DFT results

Calculations on CuCaO2 (space group P2_1/m) (under an applied pressure of 6 GPa) with PBEsol+DMFT yield a maximum dynamically screened moment of a d shell in the paramagnetic state of 0.845 Bohr magnetons and a highest instantaneous on-site magnetic moment of the d electrons of 0.935 Bohr magnetons.

With GGA-PBEsol, we obtain for WC-type vanadium(IV) carbide a D(E) averaged from about 0.2 eV below to about 0.2 eV above EF of 0.859 states/eV per atom, an average vF of 2.594 10⁵ m/s, a spin polarization P close to the Fermi level of -12.66 %, a GH of 151.3 GPa, an E_Hill of 386.6 GPa and an elastic modulus C11 of 477.5 GPa. In the lab, VC (Fm-3m) shows a shear modulus of 159 GPa and a Young's modulus of 430 GPa (polycrystal, ultrasonic).

With HSE12, we obtain for Hf2TeSe6 (space group P-31m) a calculated minimum vertical band gap of 2.339 eV.

Calculations on CsHSe (space group P21/m) with PBEsol+D4 yield a formation energy per atom of -0.70 eV atom⁻¹. Measurements on CsHSe (Pm-3m) find a formation enthalpy of -36.7 kcal/mol (298 K).

Calculations on Al2Ti (space group I4_1/amd) (+0.75% (001) biaxial strain) with DFT-LDA yield a D(E) averaged from about 0.4 eV below to about 0.4 eV above EF of 0.467 states/eV per atom.

Calculations on WAs (space group I4_1md) with r²SCAN (remark: without LO-TO splitting) yield a top zone-centre optical mode of 282 cm^-1.

Calculations on GaAlNSb (space group P3m1) with RPA@r2SCAN yield a formation energy per atom of 0.03 eV atom⁻¹.

Calculations on MgGeS2 (space group P4/mmm) with r²SCAN yield a volume per atom of 18.6 Å³ per atom.

Calculations on C11H20N2O3 (space group P1) (at 2 GPa) with rMS-RPBEl (remark: doubtful) yield a hole eff. mass (directional harmonic avg.) of 4.835 mₑ.

With vdW-DF2, we obtain for CuAu2In2 (space group P-3m1) (remark: doubtful: it includes the strain energy of another functional's geometry) a formation energy per atom of 0.13 eV atom⁻¹.

Calculations on CdSn5Te6 (space group C2/m) (uniaxially strained by +2% along [010]) with GGA-PBEsol yield a volume per atom of 30.4 Å³ per atom.

With r²SCAN, we obtain for Zn2Pu (space group Fd-3m) a volume per atom of 18.7 Å³ per atom. In experiments on Zn2Pu (Fd-3m), the volume is 19.47 Å³/atom (diffraction).

Calculations on CuNiLaNaAs2 (space group P-6m2) (-1.6% (0001) biaxial strain) with HSE yield a calculated E_gap of 0.00 eV.

Calculations on Hf2LiCl6 (space group P-31m) (under an applied pressure of 0.5 GPa) with HSE yield a D(E) averaged from about 0.2 eV below to about 0.2 eV above EF of 0.557 states/eV per atom.

Calculations on Na3MoO4 (space group I-42m) with HSE yield a magnetization M of 0.12 μB per atom.

With PET-MAD-S 1.6+D3(BJ) (machine-learned potential), we obtain for Hg2PbMgTe4 (space group I-42m) a volume per atom of 37.4 Å³ per atom.

With r²SCAN, we obtain for indium sesquitelluride (space group I4_1md) a formation energy per atom of -0.44 eV atom⁻¹. As measured, In2Te3 (F-43m) has a formation enthalpy of -191.7 kJ/mol, or -0.3974 eV/atom.

With PET-OMAD-S (machine-learned potential), we obtain for NiCo3Zr2 (space group R-3m) (+0.75% (10-10) biaxial strain) a strain energy per atom of 1.518 meV/atom and a mean in-plane normal stress in the tension-positive convention of 2.403 GPa.

With r²SCAN, we obtain for HfTi7B4N4 (space group Cm) a D(E) averaged from about 0.4 eV below to about 0.4 eV above EF of 0.371 states/eV per atom.

With r²SCAN, we obtain for Fe5RuPd4 (space group Cmmm) (-3% biaxial strain in the (100) plane) a magnetization M of 1.73 μB per atom.

Calculations on B4BiAsSb2 (space group Amm2) (+1.6% (001) biaxial strain) with GW (G0W0 from HSE06) yield a calculated E_gap of 0.93 eV.

Calculations on Li6H2ClF3 (space group Cm) with HSE yield a calculated minimum vertical band gap of 5.596 eV, a GH of 22.19 GPa, an E_Hill of 53.65 GPa, a ν (Hill average) of 0.209, a longitudinal sound speed in the polycrystalline material of 5.700 km s⁻¹ and a polycrystalline transverse sound velocity of 3.458 km s⁻¹.

Calculations on Ga2MgSSe3 (space group P1) (uniaxially strained by +2% along [001]) with GGA-PBEsol yield a strain energy per atom of 1.499 meV/atom and a uniaxial stress (tension positive) of 1.041 GPa.

With r²SCAN, we obtain for GaCu2Ni3 (space group Cmmm) (+3% [001] uniaxial strain, lateral dimensions fixed) a D(E) averaged from about 0.2 eV below to about 0.2 eV above EF of 0.573 states/eV per atom, a strain energy per atom of 6.435 meV/atom and a uniaxial stress (tension positive) of 6.040 GPa.